When wurtzite GaN (P63mc) is calculated with DFT (LDA), the average volume per atom is 11.5 Å3/atom. Experimentally, it has a volume of 11.52 Å³/atom (diffraction).
When SnSi$_{3}$ (P3m1, no. 156) (pressure: 2 GPa) is calculated with PET-OMat-S (machine-learned potential), the average volume per atom is 23.3 Å3/atom.
We ran DFT (LDA) on PtZnAl$_{4}$ (I422, no. 97) (uniaxial [001] strain of -0.8%) and found that its average volume per atom is 15.5 Å3/atom.
We ran MACE-MPA-0 (machine-learned potential) on LiBiTi2O6 (R3) and found that its average volume per atom is 11.8 Å3/atom.